Simulation summary

At the LDA level, TaNbN (Cm) (-1.6% biaxial strain in the (001) plane) shows a density of states N(E) averaged over approximately EF ± 0.2 eV of 0.361 states/eV per atom.

According to PBEsol, cobalt(II,III) sulfide (Fd-3m) (remark: without LO-TO splitting) has a highest Γ-point phonon frequency of 441 1/cm. Experimentally, Co3S4 (cubic thiospinel, Fd-3m) has a highest zone-centre phonon of 389 cm⁻¹ (film, Raman spectroscopy).

At the PBEsol level, TaSiC2 (P63mc) shows a crystal density of 7.931 g/cm3, an average nearest-neighbor distance ⟨dNN⟩ of 1.958 Å, a cell parameter a of 3.193 Å, a unit-cell parameter c of 11.05 Å and an avg. NN distance at the Ta site (4 neighbors) of 2.070 Å.

According to r2SCAN, Ir2RuSi6 (P-3m1) has a crystal density of 7.958 g/cm3, an average nearest-neighbor distance ⟨dNN⟩ of 2.441 Å, a cell parameter a of 3.985 Å, a unit-cell parameter c of 9.925 Å and an avg. NN distance at the Ir site (8 neighbors) of 2.458 Å.

According to PBEsol, wurtzite boron monoarsenide (P63mc) has a heat of formation of -0.02 eV/atom.

According to PBEsol, ZnMg2N2 (I4/mmm) has an average volume per atom of 11.9 A^3/atom.

According to PBE, Al4Cu (Ccce) (at 2.5 GPa) has a density of states N(E) averaged over approximately EF ± 0.2 eV of 0.321 states/eV per atom.

According to PBEsol, ScAlN2 (R-3m) (on the lattice of InAlN2) has a Hill shear modulus of 119.0 GPa, an aggregate Young's modulus Y (VRH) of 291.1 GPa, a single-crystal elastic constant C11 of 395.0 GPa, a single-crystal elastic constant C12 of 99.43 GPa and a single-crystal elastic constant C13 of 36.72 GPa.